{"formula": "ordered PtS₀.₅Se₁.₅", "sg": "Pm", "xc": "r2SCAN+rVV10", "remark": "doubtful: it relaxed to a cell whose proportions differ from the given one's by over 8%", "average DOS within approximately ±0.4 eV of the Fermi level [states/eV per atom]": 0.120}
{"formula": "Ir₂PdNiSi₃Ge", "sg": "Pm", "xc": "LDA", "average DOS within approximately ±0.4 eV of the Fermi level [states/eV per atom]": 0.274, "formation energy referenced to the Pm phases of Ir₂PdNiSi₄ and Ir₂PdNiGe₄ [meV per atom]": 17.01}
{"formula": "ScTaB₄", "sg": "Pmmm", "case": "phosphorus atom occupying a boron lattice site (PB) (site 1 of 2), doped with 12.5% phosphorus", "xc": "PBE", "average DOS within approximately ±0.4 eV of the Fermi level [states/eV per atom]": 0.279}
{"formula": "Ba2TiMnO6", "sg": "P4/mmm", "xc": "PBE", "remark": "not the ground state; doubtful", "average DOS within approximately ±0.4 eV of the Fermi level [states/eV per atom]": 0.090, "spin polarisation near the Fermi level [%]": 72.64}
{"formula": "C15 HfFe₂", "case": "neutral iron-on-hafnium antisite (FeHf), supercell of 24 atoms", "xc": "r2SCAN", "average DOS within approximately ±0.4 eV of the Fermi level [states/eV per atom]": 0.465, "spin polarisation near the Fermi level [%]": -4.84, "total magnetic moment per cell [μB]": 33.71, "maximum local spin moment [μB]": 3.127}
{"formula": "MnFe₇N₂", "sg": "P4/mmm", "xc": "PBE", "average DOS within approximately ±0.4 eV of the Fermi level [states/eV per atom]": 1.001, "spin polarisation near the Fermi level [%]": -39.71, "maximum local spin moment [μB]": 3.607}
{"formula": "Heusler LiPd2Ge", "sg": "Fm-3m", "case": "neutral Li-on-Pd antisite, 32-atom cell", "xc": "r2SCAN+D3(BJ)", "remark": "doubtful: the average over energy may be far from the value at the Fermi level itself, and can even change the other way", "average DOS within approximately ±0.4 eV of the Fermi level [states/eV per atom]": 0.369}
{"formula": "B2 NiAl", "sg": "Pm-3m", "case": "In substituting for Al, 1 in 16", "xc": "PBE", "average DOS within approximately ±0.4 eV of the Fermi level [states/eV per atom]": 0.446}
{"formula": "Ge3Si3C2", "sg": "P3m1", "case": "neutral Si-on-C antisite (next to 3 Ge and 1 Si), 32-atom cell", "xc": "GFN1-xTB (tight binding)", "average DOS within approximately ±0.4 eV of the Fermi level [states/eV per atom]": 0.114}
{"formula": "MoSi2-type TaNi₂", "case": "titanium atom occupying a tantalum lattice site (TiTa), doped with 11.1% titanium", "xc": "PBEsol", "average DOS within approximately ±0.4 eV of the Fermi level [states/eV per atom]": 0.486}
{"formula": "rock-salt HfN", "sg": "Fm-3m", "xc": "r2SCAN", "average DOS within approximately ±0.4 eV of the Fermi level [states/eV per atom]": 0.292, "Voigt–Reuss–Hill shear modulus [GPa]": 167.5, "Hill Young's modulus EH [GPa]": 419.9, "elastic tensor component C11 [GPa]": 621.0, "elastic tensor component C12 [GPa]": 115.2, "elastic tensor component C44 [GPa]": 126.4, "observed": "shear modulus 141 GPa (isotropic average), Young's modulus 498 GPa (rock salt, orientation average from single-crystal elastic constants), C11 679 GPa (295 K, neutron scattering), C12 119 GPa (rock salt), C44 150 GPa (295 K, neutron scattering)"}
{"formula": "delta-WN", "sg": "P-6m2", "case": "neutral W vacancy, 36-atom cell", "xc": "RPBE", "average DOS within approximately ±0.4 eV of the Fermi level [states/eV per atom]": 0.418}
{"formula": "CaNiGeH", "sg": "P4/nmm", "xc": "vdW-DF-C09", "average DOS within approximately ±0.4 eV of the Fermi level [states/eV per atom]": 0.381}
{"formula": "6R-CaSi2", "sg": "R-3m", "case": "Sc substituting for Ca, 25% Sc", "xc": "vdW-DF-C09", "average DOS within approximately ±0.4 eV of the Fermi level [states/eV per atom]": 0.270}
{"formula": "MgFeB4", "sg": "P6/mmm", "xc": "LDA", "average DOS within approximately ±0.4 eV of the Fermi level [states/eV per atom]": 0.516, "spin polarisation near the Fermi level [%]": -25.38, "maximum local spin moment [μB]": 1.791}
{"formula": "TaMoCN", "sg": "P3m1", "case": "antimony atom occupying a tantalum lattice site (SbTa) (site 3 of 3), doped with 11.1% antimony", "xc": "PBEsol", "average DOS within approximately ±0.4 eV of the Fermi level [states/eV per atom]": 0.339}
{"formula": "BaIr₂P₂", "sg": "I4/mmm", "xc": "r2SCAN", "average DOS within approximately ±0.4 eV of the Fermi level [states/eV per atom]": 0.438}
{"formula": "WAl₅", "sg": "P6₃22", "case": "gallium atom occupying an aluminum lattice site (GaAl) (site 2 of 3), 1/30 substitution", "xc": "revTPSS", "average DOS within approximately ±0.4 eV of the Fermi level [states/eV per atom]": 0.185}
{"formula": "NbMoS3Se", "sg": "P3m1", "case": "Bi substituting for Se, 1 in 4", "xc": "GFN1-xTB (tight binding)", "average DOS within approximately ±0.4 eV of the Fermi level [states/eV per atom]": 0.545}
{"formula": "PtNiCuAl3", "sg": "P4mm", "case": "neutral Pt vacancy, 24-atom cell", "xc": "revTPSS", "average DOS within approximately ±0.4 eV of the Fermi level [states/eV per atom]": 0.290}
{"formula": "TaNbCN", "sg": "P3m1", "xc": "SCAN", "average DOS within approximately ±0.4 eV of the Fermi level [states/eV per atom]": 0.370}
{"formula": "ordered Hf₀.₅Zr₀.₅SeTe", "sg": "P2/m", "xc": "rVV10", "average DOS within approximately ±0.4 eV of the Fermi level [states/eV per atom]": 0.224}
{"formula": "MoTe2", "sg": "P21/m", "xc": "SCAN", "average DOS within approximately ±0.4 eV of the Fermi level [states/eV per atom]": 0.291}
{"formula": "ordered Ba₀.₅Sr₀.₅TiTe₃", "sg": "P-6m2", "xc": "PBE", "average DOS within approximately ±0.4 eV of the Fermi level [states/eV per atom]": 0.504}
{"formula": "W4Se3Te5", "sg": "Pm", "case": "Sb substituting for Te (site 4 of 5), 10% Sb", "xc": "PBE+D3(BJ)", "average DOS within approximately ±0.4 eV of the Fermi level [states/eV per atom]": 0.333}
{"formula": "InCu₃O₂", "sg": "R-3m", "case": "neutral oxygen vacancy defect (VO), supercell of 24 atoms", "xc": "revPBE", "remark": "doubtful: the average over energy may be far from the value at the Fermi level itself, and can even change the other way", "average DOS within approximately ±0.4 eV of the Fermi level [states/eV per atom]": 0.101}
{"formula": "FeCoB", "sg": "Fmmm", "case": "zinc atom occupying an iron lattice site (ZnFe), 1/12 substitution", "xc": "PBEsol", "average DOS within approximately ±0.4 eV of the Fermi level [states/eV per atom]": 0.876, "spin polarisation near the Fermi level [%]": -28.47, "total magnetic moment per cell [μB]": 29.73, "maximum local spin moment [μB]": 1.821}
{"formula": "FeB-type zirconium monosilicide", "case": "aluminum atom occupying a silicon lattice site (AlSi), doped with 25% aluminum and biaxially strained by -1.6% in the (001) plane", "xc": "LDA", "average DOS within approximately ±0.4 eV of the Fermi level [states/eV per atom]": 0.379}
{"formula": "MnZnS₂", "sg": "P4/mmm", "xc": "LDA", "average DOS within approximately ±0.4 eV of the Fermi level [states/eV per atom]": 0.421, "spin polarisation near the Fermi level [%]": -32.24, "maximum local spin moment [μB]": 3.543}
{"formula": "Cu2Sb", "sg": "P4/nmm", "xc": "r2SCAN+SOC", "average DOS within approximately ±0.4 eV of the Fermi level [states/eV per atom]": 0.274}
{"formula": "Ti₅Ga₄", "sg": "P6₃/mcm", "case": "neutral titanium vacancy defect (VTi) (14-fold site), supercell of 36 atoms", "xc": "r2SCAN+SOC", "average DOS within approximately ±0.4 eV of the Fermi level [states/eV per atom]": 0.948}
{"formula": "LiMnAs", "sg": "P4/nmm", "xc": "PBEsol", "average DOS within approximately ±0.4 eV of the Fermi level [states/eV per atom]": 0.209, "maximum local spin moment [μB]": 3.313, "observed": "ordered moment 3.72 μB (tetragonal, antiferromagnetic, for Mn, 1.6 K, neutron powder diffraction)"}